At the PBEsol level, Fe3Ir in Cmmm (at a pressure of 4 GPa) shows a volume of 12.1 Å³/atom.
According to PBE, ZnPb2S2Se in Cm (remark: doubtful: the cell's symmetry or starting geometry may have kept it from a lower structure) has a density of 6.886 g/cm³, a mean distance to the nearest neighbour of 2.709 Å, a lattice constant a of 7.182 Å, a lattice constant b of 3.959 Å, a lattice constant c of 10.57 Å and a β of the conventional cell of 92.78 °.
At the PBEsol level, wurtzite zinc(II) selenide in P63mc (+0.75% equibiaxial strain in (0001)) shows a lowest optical phonon at the zone centre (negative if imaginary) of 53.30 cm⁻¹.
At the rev-vdW-DF2 level, MoPdTe4 in P-3m1 (at a pressure of 1.5 GPa) shows a density of states within about 0.2 eV of the Fermi level of 0.628 states/eV per atom.
At the PBE level, manganese monosulfide (MnS) in P63/mmc (at a pressure of 5 GPa) shows a volume of 14.5 Å³/atom. In the lab, MnS (F-43m) at ambient pressure shows a volume of 21.95 Å³/atom (diffraction).
At the PBE level, ZrCe2O6 in Immm (remark: doubtful) shows a hole mass (harmonic mean over directions) of 1.571 m_e.
At the HSE06@PBE level, an isolated sheet of tungsten disulphide (WS2) shows a calculated band gap of 2.44 eV.
According to PBE, SnHfSi2O8 in P2 has a formation energy of -2.45 eV/atom.
According to r2SCAN, cubic MoBaO3 has a bulk modulus of 194 GPa.
According to LDA, ScAlN2 in R-3m (remark: doubtful: it includes the strain energy of another functional's geometry) has a formation energy of -2.16 eV/atom.
According to PBE, ordered Ge1.5Si1.5N4 in Pm (+1.5% equibiaxial strain in (100)) has an energy relative to the unstrained cell of 5.983 meV/atom and a mean in-plane stress, positive in tension of 5.517 GPa.
At the PBEsol level, zinc-blende ZnS (+0.5% equibiaxial strain in (001)) (remark: without LO-TO splitting) shows a highest zone-center phonon of 280 cm-1. As measured, unstrained ZnS (F-43m) has a highest zone-centre phonon of 277 cm⁻¹ (Raman scattering at room temperature).
At the PBE level, Cu2BaSe2 in I4/mmm shows an elastic constant C33 of 91.01 GPa, an elastic constant C44 of 13.16 GPa, a Poisson's ratio (Hill average) of 0.341, a longitudinal speed of sound in a polycrystal of 3.580 km/s, a transverse speed of sound in a polycrystal of 1.759 km/s and an elastic Debye temperature of 210.3 K.
At the PBE level, NiCoTiSi3 in R3m shows a formation energy of -0.52 eV/atom.
According to AM05, SnSi5Ge6 in C2 (uniaxially strained by +1% along [010]) has an electron effective mass of 0.27 m_e.
At the PBE0@PBE level, PdPtRb4C4 in P-3m1 shows a calculated band gap of 3.04 eV.